First-principles data

Task: estimate the PET-MAD-S 1.6+D3(BJ) (machine-learned potential) result for trigonal W4S3Se5 (P3m1) (-2% biaxial strain in the (0001) plane).
Answer: energy relative to the unstrained cell 12.89 meV/atom and mean in-plane stress, positive in tension -5.351 GPa

Q: What does PBEsol give for tetragonal BaCaTi2O6 (P4/mmm) (on the lattice of BaSrTi2O6) (remark: doubtful)?
A: The hole mass (harmonic mean over directions) is 1.194 m_e.

Task: estimate the rigid-ion Morse (force field) result for BaTiO3 (Amm2) (+2% biaxial strain in the (001) plane) (remark: doubtful).
Answer: volume 13.2 Å³ per atom
Experiment gives unstrained BaTiO3 (Amm2) a volume of 12.87 Å³/atom (diffraction).

Q: What does rev-vdW-DF2 give for trigonal ZrWS3Se (P3m1)?
A: The volume is 20.6 Å³ per atom.

Task: estimate the LDA result for orthorhombic ZrTiPb2 (Pmma).
Answer: lattice constant a 8.266 Å, lattice constant b 4.108 Å, lattice constant c 5.031 Å, density 10.76 g/cm³, mean distance to the nearest neighbour 2.914 Å and shortest distance from Ti to its first shell of neighbours 2.914 Å

Q: What does PBEsol give for trigonal PdAuSn2 (P-3m1) (+1% uniaxial strain along [0001])?
A: The density of states within about 0.2 eV of the Fermi level is 0.332 states/eV per atom, the mean Fermi velocity is 9.953 10⁵ m/s, the energy relative to the unstrained cell is 0.566 meV/atom and the uniaxial stress, positive in tension is 1.024 GPa.

Q: What does PBEsol give for tiemannite (HgSe) (at 2 GPa) (remark: without LO-TO splitting)?
A: The highest zone-center phonon is 136 cm⁻¹.
Measurements on HgSe (F-43m) at ambient pressure find a highest zone-centre phonon of 133 cm⁻¹ (90 K, Raman scattering).

Task: estimate the AM05 result for tetragonal YLuAl2O6 (I-42m).
Answer: electron effective mass 0.71 electron masses

Q: What does RPBE give for triclinic Li2Al2SiGe3O12 (P1)?
A: The electron effective mass is 0.46 electron masses.

Q: What does LDA give for β-GaS (P63/mmc) (started as P63/mmc)?
A: The energy relative to the P63mc structure is 0.04 meV/atom.

Task: estimate the PBEsol result for double perovskite Cs2AgInF6 (Fm-3m).
Answer: formation energy -2.36 eV per atom

Q: What does r2SCAN give for hexagonal HfRu5N6 (P-6m2)?
A: The density of states within about 0.4 eV of the Fermi level is 0.408 states/eV per atom.

Task: estimate the SevenNet-0 (machine-learned potential) result for orthorhombic MgZnO2 (Pmn21).
Answer: volume 12.3 Å³ per atom

Task: estimate the rigid-ion Morse (force field) result for orthorhombic Mg3ZnO4 (Cmmm).
Answer: volume 9.4 Å³ per atom

Task: estimate the PET-MAD-S 1.6 (machine-learned potential) result for rhombohedral Sr2NCl (R-3m) (-3% biaxial strain in the (0001) plane).
Answer: volume 22.2 Å³ per atom
Experimentally, unstrained Sr2NCl (R-3m) has a volume of 22.81 Å³/atom (diffraction).

Q: What does LDA give for hexagonal FeNbSe4 (P-6m2) (+1.5% uniaxial strain along [11-20], other dimensions held)?
A: The magnetic moment is 0.24 μB per atom.

Q: What does PBE give for trigonal HgZnS2 (P3m1) (-1% uniaxial strain along [11-20])?
A: The mean transverse strain is 0.319 %.

Q: What does rigid-ion Morse (force field) give for monoclinic ZnSnO3 (C2/m) (+1.6% biaxial strain in the (100) plane)?
A: The volume is 12.3 Å³ per atom.

Q: What does PBEsol give for a sheet of PtSSe (+2.4% biaxial strain in its plane)?
A: The energy relative to the unstrained cell is 13.42 meV/atom and the mean in-plane stress, positive in tension is 2.333 N/m.

Task: estimate the PBE result for tetragonal Sn4SeTe3 (P4/mmm).
Answer: shear modulus (Hill average) 28.09 GPa, Young's modulus (Hill average) 69.09 GPa, elastic constant C11 77.92 GPa, elastic constant C12 42.95 GPa, elastic constant C13 5.94 GPa and elastic constant C33 117.9 GPa

Q: What does PBEsol give for Nd2PtO4 (Fmmm)?
A: The computed band gap is 0.00 eV.

Q: What does CHGNet 0.3.0+D3(BJ) (machine-learned potential) give for rhombohedral LiAsF6 (R-3) (+2% biaxial strain in the (10-10) plane)?
A: The energy relative to the unstrained cell is 1.455 meV/atom and the mean in-plane stress, positive in tension is 0.952 GPa.

Q: What does PBEsol give for face-centered cubic Co (-0.5% biaxial strain in the (110) plane)?
A: The density of states within about 0.2 eV of the Fermi level is 1.160 states/eV per atom, the mean Fermi velocity is 3.772 10⁵ m/s, the spin polarisation near the Fermi level is -73.46 % and the largest spin moment on one atom is 1.728 μB.
In the lab, Co (cubic close-packed (fcc), nanocrystalline, Fm-3m) shows an ordered moment of 1.8 μB (film, 21.6 nm, for Co, 300 K, SQUID magnetometry).

Task: estimate the SevenNet-0 (machine-learned potential) result for ZrNbSi4 (Amm2).
Answer: shear modulus (Hill average) 52.83 GPa and Young's modulus (Hill average) 141.5 GPa

Task: estimate the LDA result for orthorhombic Pb2ZrTiO6 (Amm2) (at 15 GPa).
Answer: computed band gap 2.19 eV

Q: What does PBEsol give for trigonal Mg2SiO4 (P-3m1) (+2% uniaxial strain along [0001]) (remark: doubtful)?
A: The hole mass (harmonic mean over directions) is 3.591 m_e.

Task: estimate the PBE result for tetragonal CrAu4 (I4/m) (spins ferromagnetic).
Answer: lattice constant a 6.523 Å, lattice constant c 4.085 Å, density 16.05 g/cm³ and mean distance to the nearest neighbour 2.878 Å

Task: estimate the r2SCAN result for anti-Ruddlesden-Popper Sr4Sb2O (I4/mmm) (on the lattice of Sr4Bi2O) (remark: without LO-TO splitting).
Answer: highest zone-center phonon 284 cm⁻¹

Task: estimate the GLLB-SC result for trigonal CaBe2As2 (P-3m1) (+1% uniaxial strain along [0001]).
Answer: computed smallest direct gap 2.253 eV

Task: estimate the TPSS result for PbCdSe2 (R-3m).
Answer: volume 26.3 Å³ per atom

Q: What does LDA give for tetragonal SnF2 (P41212) (started as P212121)?
A: The volume is 15.4 Å³ per atom.
Measurements on SnF2 (P212121) find a volume of 18.11 Å³/atom (diffraction).

Q: What does r2SCAN give for CoNiGeSi (P4mm) (+3% biaxial strain in the (100) plane)?
A: The density of states within about 0.2 eV of the Fermi level is 0.504 states/eV per atom and the mean Fermi velocity is 3.255 10⁵ m/s.